First-principles data

WSeTe [P-6m2] / DFT-LDA / calculated widest gap near the Fermi level 0.610 eV / calculated gap between filled and empty levels 0.610 eV
potassium platinum chloride K2PtCl4 [P4/mmm], Se on the Cl site, 1 in 16 / r2SCAN meta-GGA / calculated widest gap near the Fermi level 0.992 eV / calculated gap between filled and empty levels 0.598 eV
Se [P3121], Cl substituting for Se, under +3% of biaxial strain in the (0001) plane, 1 in 27 / PBE+D3 / calculated widest gap near the Fermi level 0.377 eV / calculated gap between filled and empty levels 0.000 eV [measured: undoped Se (P3121): band gap 1.8 eV (298 K)]
Mg2SnSiN4 [I-4], Ge substituting for Sn, 1 in 4 / HSE06 hybrid DFT / calculated widest gap near the Fermi level 3.660 eV / calculated gap between filled and empty levels 3.660 eV
KBiTe2 [R-3m], As substituting for Te, under -0.8% of biaxial strain in the (0001) plane, 1 in 14 / r2SCAN meta-GGA / calculated widest gap near the Fermi level 1.296 eV / calculated gap between filled and empty levels 0.000 eV
CdZnSeTe [R3m], Sb on the Zn site, 1 in 7 / HSEsol (remark: doubtful) / calculated widest gap near the Fermi level 1.084 eV / net spin moment of the cell 1 μB
InGaSeTe [R3m] / PBE+D3(BJ) / calculated widest gap near the Fermi level 0.382 eV / calculated gap between filled and empty levels 0.382 eV
ordered Sn0.25Si0.75O2 [Immm], Ag on the Si site (6-fold site), 1 in 12 / HSE06@PBE / calculated widest gap near the Fermi level 2.949 eV / calculated gap between filled and empty levels 1.359 eV / net spin moment of the cell 1 μB / largest spin moment on one atom 0.399 μB
ordered Si0.5Ge0.5 [Pmm2] / rev-vdW-DF2 / calculated widest gap near the Fermi level 0.475 eV / calculated gap between filled and empty levels 0.475 eV [measured: Si0.5Ge0.5 (alloy, amorphous): optical gap 1.43 eV (film, hydrogenated a-Si,Ge:H, about 50 at.% Ge, magnetron sputtered, Tauc plot)]
tetragonal YOCl [P4/nmm] / DFT-LDA / calculated widest gap near the Fermi level 4.699 eV / calculated gap between filled and empty levels 4.699 eV
Pb2SnBr2I4 [P3m1] / PBE+D3(BJ) / calculated widest gap near the Fermi level 2.053 eV / calculated gap between filled and empty levels 2.053 eV
hexagonal ZnSe, neutral Zn vacancy, 36-atom cell / DFT (PBEsol) / calculated widest gap near the Fermi level 1.330 eV / calculated gap between filled and empty levels 0.000 eV [measured: undoped ZnSe (wurtzite, P63mc): band gap 2.8 eV (300 K, direct)]
chalcopyrite ZnGeP2 [I-42d] / HSE06 hybrid DFT / calculated widest gap near the Fermi level 1.903 eV / calculated gap between filled and empty levels 1.903 eV [measured: band gap 2.2 eV]
aluminum nitride AlN [F-43m], neutral interstitial H atom, 32-atom cell / DFT-LDA / calculated widest gap near the Fermi level 3.115 eV / calculated gap between filled and empty levels 0.000 eV [measured: undoped AlN (zincblende, F-43m): band gap 5.4 eV (0 K)]
HgZnS2 [Cm], neutral Hg-on-Zn antisite (site 1 of 3), 36-atom cell / PBE+D3(BJ) / calculated widest gap near the Fermi level 0.393 eV / calculated gap between filled and empty levels 0.393 eV
ordered SnS1.5Se0.5 [P3m1] / B3LYP / calculated widest gap near the Fermi level 1.720 eV / calculated gap between filled and empty levels 1.720 eV
MgZnO2 [P3m1], under +2% of biaxial strain in the (0001) plane / DFT (PBE) / calculated widest gap near the Fermi level 1.926 eV / calculated gap between filled and empty levels 1.926 eV [measured: MgZnO2 (alloy, P63mc): band gap 4.5 eV (film)]
4H-SiC, neutral C-on-Si antisite defect (site 1 of 2), 32-atom cell / DFT-LDA / calculated widest gap near the Fermi level 2.037 eV / calculated gap between filled and empty levels 2.037 eV [measured: undoped SiC (4H, P63mc): band gap 3.3 eV (approximate)]
LiNbO3-type LiTaO3 / optB88-vdW / calculated widest gap near the Fermi level 3.639 eV / calculated gap between filled and empty levels 3.639 eV [measured: band gap 4.7 eV]
BiSbS3 [C2] / HSE06+D3(BJ) / calculated widest gap near the Fermi level 1.365 eV / calculated gap between filled and empty levels 1.365 eV
ordered GeS0.5Te0.5 [Cm], under -2% of biaxial strain in the (100) plane ({0001} on the underlying hexagonal axes) / DFT (PBEsol) / calculated widest gap near the Fermi level 0.353 eV / calculated gap between filled and empty levels 0.353 eV
lanthanum yttrium aluminum oxide LaYAl2O6 [R32], Pb on the Al site, 1 in 8 / DFT (PBE) / calculated widest gap near the Fermi level 2.069 eV / calculated gap between filled and empty levels 0.211 eV
alpha-NaH2N [Fddd], neutral N interstitial, 32-atom cell / HSE06@PBE / calculated widest gap near the Fermi level 2.723 eV / calculated gap between filled and empty levels 2.723 eV / net spin moment of the cell 1 μB / largest spin moment on one atom 0.181 μB
ordered Hf0.5Zr0.5O2 [Pmn21], Ti on the Zr site, 1 in 4 / DFT (PBE) / calculated widest gap near the Fermi level 2.711 eV / calculated gap between filled and empty levels 2.711 eV